First-principles data

When Y(SeO₃)F in P-1 is calculated with r²SCAN, the nearest neighbours (Se–O) is 1.67 Å and the nearest neighbours (Y–F) is 2.19 Å.
When C12H8O4 (P-1) is measured, the volume is 11.15 Å³/atom (diffraction). We ran r²SCAN+rVV10 on C₁₂H₈O₄ in P-1 and found that its volume is 10.5 Å³ per atom.
When monoclinic K₃Fe(CN)₆ is calculated with r²SCAN, the magnetisation is 0.040 T.
When Ba₄CaCu₂Fe₄F₂₈ in C2 is calculated with r²SCAN+U, the electrons per atom (filled shells, F 2p) is 5.7 and the band centre from the valence band top (filled shells, F 2p) is -2.71 eV.
When SmPtSi in I41md is calculated with r²SCAN, the resistivity times mean free path along worst axis is 19.6 ×10⁻¹⁶ Ω m².
When Sr2Ag2In in C2/m is calculated with r²SCAN, the mean Bader charge (Sr) is 1.32 e, the mean Bader charge (Ag) is -1.11 e and the mean Bader charge (In) is -0.42 e.
When Au₂Zn in Immm is calculated with r²SCAN, the plasma frequency is 8.69 eV, the rms Fermi velocity is 13.8 ×10⁵ m/s, the resistivity times mean free path is 9.15 ×10⁻¹⁶ Ω m², the lowest plasma frequency is 8.50 eV, the highest plasma frequency is 8.95 eV and the resistivity times mean free path along best axis is 8.55 ×10⁻¹⁶ Ω m².
We ran r²SCAN on MnScInS₃ in Pnma and found that its quadrupole coupling size (Sc) is 3.65 MHz, its highest NQR line (Sc) is 0.759 MHz, its field gradient Vzz (In) is -14.7 ×10²¹ V/m², its field gradient's asymmetry (In) is 0.93, its quadrupole coupling size (In) is 274 MHz and its highest NQR line (In) is 42.4 MHz.
When Ca₃Ag₇Zn₄ in C2/m is calculated with r²SCAN, the interband ε2 (0.5 eV) is 106, the interband ε2 (0.75 eV) is 64, the interband ε2 (1 eV) is 39, the interband ε2 (1.25 eV) is 28, the interband ε2 (1.5 eV) is 20 and the interband ε2 (2 eV) is 9.7.
When HfNiRuGa in F-43m is calculated with r²SCAN, the shear modulus is 40.6 GPa, the Young's modulus is 114 GPa, the Poisson ratio is 0.40, the density is 11.6 g/cm³, the hydrostatic bulk modulus is 189 GPa and the universal anisotropy index is 6.2.
When Ba2ScRuO6 in Fm-3m is calculated with r²SCAN, the mean Bader charge (Ba) is 1.58 e, the mean Bader charge (Sc) is 2.08 e, the mean Bader charge (Ru) is 2.11 e and the mean Bader charge (O) is -1.23 e.
When BaZrWO6 in P-31c is calculated with r²SCAN, the bulk over shear modulus is 2.53, the longitudinal sound speed is 4.87 km/s, the transverse sound speed is 2.48 km/s, the mean sound speed is 2.78 km/s, the Debye temperature is 329 K and the minimum lattice thermal conductivity is 0.86 W/(m K).
When ZnPdF₄ in I-4 is calculated with r²SCAN shifted to the HSE06 gap, the refractive index at long wavelengths is 1.68, the electronic permittivity is 2.83, the refractive index at 589 nm is 1.71, the birefringence at long wavelengths is 0.105, the birefringence at 589 nm is 0.119 and the Abbe number is 28.
When Y3AgGa12 in P4/mmm is calculated with r²SCAN, the absorption of a small sphere in water (400 to 700 nm) is 8.9 μm²/μm³ and the absorption of a small sphere in water (700 to 1350 nm) is 2.6 μm²/μm³.
When CaNi₂In₉ in P6/mmm is calculated with r²SCAN, the resistivity times mean free path along worst axis is 18.3 ×10⁻¹⁶ Ω m².
We ran r²SCAN on KAgZrS₃ in P2₁/m and found that its volume is 23.8 Å³ per atom.